Simulation summary

LaTc3Si2 (P6/mmm); r²SCAN (remark: the magnetic order is undecided); max. atomic moment: 0.60 μ_B; μ_0M: 0.22 T; absolute DOS spin polarization at E_F: 7 %; FM stabilisation energy against the most favourable competing order: 3.7 meV per magnetic atom
Ti4N3 (Pm-3m); r²SCAN; max. atomic moment: 0.24 μ_B; μ_0M: 0.19 T; absolute DOS spin polarization at E_F: 19 %; FM stabilisation energy against the most favourable competing order: 6 meV per magnetic atom
half-Heusler TiPdSb; PBE; max. atomic moment: 0.67 μ_B; μ_0M: 0.16 T; absolute DOS spin polarization at E_F: 80 %; FM stabilisation energy against the most favourable competing order: 15 meV per magnetic atom
SrVHO2 (P4/mmm); r²SCAN; max. atomic moment: 1.26 μ_B; μ_0M: 0.00 T; FM stabilisation energy against the most favourable competing order: -151 meV per magnetic atom [observed: ordered moment = 1.56 μB (for V)]
Fe2NbIn (Fm-3m); r²SCAN+rVV10; max. atomic moment: 2.48 μ_B; μ_0M: 0.00 T; absolute DOS spin polarization at E_F: 0.0 %; FM stabilisation energy against the most favourable competing order: -170 meV per magnetic atom
lanthanum cobalt manganite (C2/m); r²SCAN; max. atomic moment: 2.66 μ_B; μ_0M: 0.60 T; FM stabilisation energy against the most favourable competing order: 7 meV per magnetic atom [observed: La2CoMnO6 (P21/c): saturation moment per atom = 0.568 μB (powder, 5 K, vibrating-sample magnetometry at 5 T)]
L12 FePd3; r²SCAN; max. atomic moment: 3.57 μ_B; μ_0M: 0.90 T; absolute DOS spin polarization at E_F: 48 %; FM stabilisation energy against the most favourable competing order: 87 meV per magnetic atom [observed: ordered moment = 2.73 μB (ordered AuCu3 type, for Fe), saturation moment per atom = 1 μB (Cu3Au type, approximate value)]
ThCo2B6 (Immm); r²SCAN; max. atomic moment: 0.51 μ_B; μ_0M: 0.16 T; absolute DOS spin polarization at E_F: 3 %; FM stabilisation energy against the most favourable competing order: 7 meV per magnetic atom